Calculated properties

## beta-NaFeO2-type magnesium silicon nitride, Se dopant on a Si site, 1 in every 8 substituted
HSE06 results
computed largest gap near EF: 3.366 eV
computed electronic gap between occupied and empty levels: 3.366 eV
measured: undoped MgSiN2 (wurtzite-type superstructure, orthorhombic, Pna21): band gap 5.6 eV (powder, X-ray absorption and emission spectroscopy)

## thortveitite-type scandium disilicate
PBEsol results
volume per atom: 11.5 A^3/atom
measured: volume 11.47 Å³/atom (diffraction)

## intermetallic Sr2CaAu2 (P4/mbm), Cd dopant on a Ca site, 1 in every 6 substituted
PBEsol results
substitution energy E_sub: 0.06 eV

## intermetallic AuCuIn2Sn4 (P3m1), neutral In-on-Au antisite, periodic cell with 32 atoms
PBEsol results
average outward displacement of the defect's nearest neighbors: 0.181 Å

## intermetallic Ti5WCo4 (P4/mmm), (1 1 0) face, d_slab = 4.3 Å
r2SCAN+rVV10 results
E_surf: 2.38 J m-2

## intermetallic VIn31 (I4/mmm)
r2SCAN results
density of states within about 0.4 eV of the Fermi energy: 0.450 states/eV per atom
spin polarization near EF: 7.36 %
maximum site-projected spin moment: 3.163 Bohr magnetons

## Al2SiSe (I-42d), (1 1 0) face, d_slab = 6.0 Å
HSE06 results
remark: doubtful: it includes the strain energy of another functional's geometry
E_surf: 0.82 J m-2

## CoSn2 (I4/mcm), Na substituting for Co, 1 in 8
r2SCAN results
substitution energy E_sub: 0.92 eV

## NbMoSn2S8 (niobium molybdenum tin sulfide) (Pmm2)
HSE06 results
density of states within about 0.4 eV of the Fermi energy: 0.276 states/eV per atom

## Ba2SrIn (P4mm), neutral C interstitial, 32-atom cell, from the pure elements
r2SCAN results
formation enthalpy: 0.78 eV

## In15FeP16 (I-43m)
r2SCAN results
computed largest gap near EF: 0.583 eV
computed electronic gap between occupied and empty levels: 0.583 eV

## ZrRhAu (I4mm), (100) surface, 8.5 Å film
HSE06 results
computed band gap: 0.00 eV

## dicopper oxide (P43212), (1 0 1) face, d_slab = 10.5 Å
r2SCAN results
remark: doubtful: the cells may differ in a second way, such as a distortion that only some of them made, so their differences needn't come from the stated change
ionization energy: 5.00 eV
measured: Cu2O (Pn-3m): ionisation energy 5.15 eV (photoemission threshold)

## Nb14RuPt (Cmmm), neutral Nb vacancy (site 4 of 6), 32-atom cell
r2SCAN results
average outward displacement of the defect's nearest neighbors: 0.006 Å
maximum host-atom displacement Δr_max: 0.084 Å

## intermetallic Mn2Fe3Co4Ni3 (Cm)
PBEsol results
remark: doubtful
lattice parameter a: 12.77 Å
b-axis length: 2.450 Å
lattice parameter c: 8.194 Å

## RbTlBr3 (rubidium thallium bromide) (R-3), Cs dopant on a Rb site, 1 in every 6 substituted
CAM-B3LYP results
remark: doubtful
computed largest gap near EF: 4.428 eV

## Hf2Zr3C2N3 (Cm)
SCAN+rVV10 results
density of states within about 0.4 eV of the Fermi energy: 0.224 states/eV per atom

## intermetallic Ba4Sr4Ca5 (I4/m), (1 0 0) face, d_slab = 14.8 Å
AM05 results
density of states within about 0.2 eV of the Fermi energy: 1.486 states/eV per atom

## RbNaHg2Br6 (rubidium sodium mercury bromide) (R-3), (11-20) face, d_slab = 3.6 Å
PBEsol+D3 results
remark: doubtful: it includes the strain energy of another functional's geometry
E_surf: 0.25 J m-2

## GeSi3C (Cm), neutral C vacancy defect (next to 1 Ge and 3 Si), 40-atom supercell, elemental reference states
r2SCAN+SOC results
formation enthalpy: -0.94 eV

## Al (I4/mmm), Ru substituting for Al, 3.12% Ru
r2SCAN+SOC results
density of states within about 0.4 eV of the Fermi energy: 0.354 states/eV per atom

## intermetallic Ru3CoNiAl5 (P4mm)
PBEsol results
enthalpy of formation: -0.65 eV per atom

## BaIr2B2 (barium iridium boride) (I4/mmm), (1 0 1) face, d_slab = 11.1 Å
PBEsol+SOC results
density of states within about 0.2 eV of the Fermi energy: 0.423 states/eV per atom

## intermetallic W2Ga2Al7, thin film exposing the (010) face, slab thickness of about 12 Å, indexed in the ordered cell, Ga atoms nearest the surface replaced with Pb
PBEsol results
work function Φ: 3.93 eV

## Y6MnSn2, (10-10) film, about 14 Å thick (on the ordered crystal's own axes)
HSE06 results
work function Φ: 3.08 eV

## intermetallic FeCoPdNi (P4mm), (1 1 0) face, d_slab = 7.2 Å
r2SCAN results
computed band gap: 0.00 eV

## Mg2Cd2HgS5 (magnesium cadmium mercury sulfide) (Cm), (0 1 0) face, d_slab = 4.1 Å
HSE06 results
E_surf: 0.37 J m-2

## intermetallic HfTi2Al2 (P4/mbm), (1 0 0) face, d_slab = 11.1 Å
mBEEF results
work function Φ: 3.98 eV

## Rb4K4Ag4AsP3 (Cm)
GAM results
CBM effective mass: 0.30 m_0

## intermetallic WCrMn4 (F-43m), Re dopant on a W site, 1 in every 4 substituted
HSE06 results
density of states within about 0.4 eV of the Fermi energy: 0.805 states/eV per atom

## MgSn2O3 (magnesium tin oxide) (Pmm2), atomically thin sheet, 2 ML
HISS+SOC results
computed min. direct gap: 2.431 eV

## intermetallic MnAu2Ga (Fm-3m), (1 1 0) face, d_slab = 4.5 Å
HSE06 results
computed band gap: 0.00 eV